First-principles data

With rev-vdW-DF2, we obtain for TiTaSi2 (R-3m) (remark: doubtful: it includes the strain energy of another functional's geometry) a formation energy of -0.27 eV/atom. Calculations on InGa3O6 (R3) with LDA yield a formation energy of -2.15 eV/atom. Calculations on LaCuAl3 (I4mm) with WC (remark: doubtful: it includes the strain energy of another functional's geometry) yield a formation energy of -0.49 eV/atom. Experimentally, Al2O3 (phase not stated) has a formation enthalpy of -1676 kJ/mol (298.15 K). Calculations on theta-Al2O3 with PBE+D3 (remark: doubtful: it includes the strain energy of another functional's geometry) yield a formation energy of -3.08 eV/atom. With MACE-MPA-0 (machine-learned potential), we obtain for TaWMo (P3m1) a formation energy of -0.10 eV/atom. With vdW-DF, we obtain for an atomically thin sheet of BiNbC2 (R3m) (1 layer) (remark: doubtful: it includes the strain energy of another functional's geometry) a formation energy of 0.69 eV/atom. Calculations on BiVC2 (P3m1) with PBE+D3(BJ) yield a formation energy of 0.84 eV/atom. Calculations on MgCd2Ag3 (P-3m1) with optB88-vdW (remark: doubtful: it includes the strain energy of another functional's geometry) yield a formation energy of -0.15 eV/atom. In experiments on CdGa2O4 (Fd-3m), the formation enthalpy is -1355 kJ/mol (298 K). With GGA-PBEsol, we obtain for CdGa2O4 (R3m) a formation energy of -1.66 eV/atom. Experiment gives TiCo (Pm-3m) a formation enthalpy of -82.6 kJ/mol (298 K, direct synthesis calorimetry). With GGA-PBEsol, we obtain for TiCo (R-3m) (remark: doubtful: it includes the strain energy of another functional's geometry) a formation energy of -0.38 eV/atom. Calculations on GaAlO3 (R3) with r²SCAN yield a formation energy of -2.61 eV/atom. Calculations on FeCo2Ni3 (P4mm) with MACE-MPA-0 (machine-learned potential) yield a formation energy of 0.00 eV/atom. With LDA, we obtain for a sheet of NbWTe4 a formation energy of -0.20 eV/atom. Calculations on BaHfTe3 (Pnma) with GGA-PBEsol yield a formation energy of -1.15 eV/atom. With PET-OMAD-S (machine-learned potential), we obtain for ZrTaC2 (R-3m) a formation energy of -0.89 eV/atom. Calculations on an atomically thin sheet of Zr2S2TeSe with GGA-PBE (remark: doubtful: it includes the strain energy of another functional's geometry) yield a formation energy of -1.35 eV/atom.